First-principles data

Crystal & Symmetry & System & Functional & Remark & Result & measured \\
\hline
PdNi7 & P2/m & -1.5% biaxial strain in the (001) plane & DFT (LDA) & - & magnetization M 0.58 μB per atom & - \\
monoclinic ordered Hf$_{0.75}$Zr$_{0.25}$O$_{2}$ & C2/m, #12 & - & r2SCANh & - & calculated smallest valence-to-conduction band gap at the same k-point 5.344 eV & - \\
rhombohedral ZnSnN$_{2}$ & R$\bar{3}$m, #166 & - & PBE+D3(BJ) & - & average volume per atom 11.5 Å3/atom & - \\
monoclinic In$_{2}$Ga$_{3}$Sc$_{3}$N$_{8}$ & Pm, #6 & - & PET-OMAD-S (machine-learned potential) & without LO-TO splitting & ω$_{max}$(Γ) 657 cm-1 & - \\
KNaCl2 & R-3m & - & RPBE & - & average volume per atom 29.9 Å3/atom & - \\
GaBP2 & R3m & +1% uniaxial strain along [0001] & DFT (LDA) & doubtful: the gap is so narrow that the bands may be crossed or inverted & calculated smallest valence-to-conduction band gap at the same k-point 1.220 eV & - \\
cubic YPt$_{3}$B & Pm$\bar{3}$m, #221 & in the YRh$_{3}$B lattice & DFT (r2SCAN) & - & mean nearest-neighbour distance 2.262 angstrom; mean bond length between the Pt site and its 2 nearest neighbours 2.089 angstrom & - \\
trigonal ordered Mg$_{0.5}$Zn$_{0.5}$O & P3m1, #156 & - & GW (G0W0 from PBE) & - & calculated smallest valence-to-conduction band gap at the same k-point 3.562 eV & Mg0.5Zn0.5O (alloy, P63mc): band gap = 4.5 eV (film) \\
monoclinic ScGa$_{2}$Al$_{2}$N$_{5}$ & C2/m, #12 & - & DFT (PBE) & doubtful & harmonic mean of the directional hole effective masses 0.608 m0 & - \\
orthorhombic ordered Ge$_{0.375}$Si$_{0.625}$ & Amm2, #38 & - & DFT (PBEsol) & without LO-TO splitting & ω$_{max}$(Γ) 478 cm-1 & - \\
HfTiN2 & P-6m2 & - & DFT (PBE) & doubtful: it includes the strain energy of another functional's geometry & formation energy from the elements -1.57 eV per atom & - \\
hexagonal LiO & - & ε$_{biax}$ = -0.75% in the (0001) plane & DFT (PBEsol) & - & lowest ω$_{opt}$(Γ) (< 0 if imaginary) 135.1 cm-1; ε$_{∞}$ (isotropic average) 3.217; n$_{∞}$ (orientational average) 1.794; birefringence Δn (n$_{e}$ − n$_{o}$) 0.341 & - \\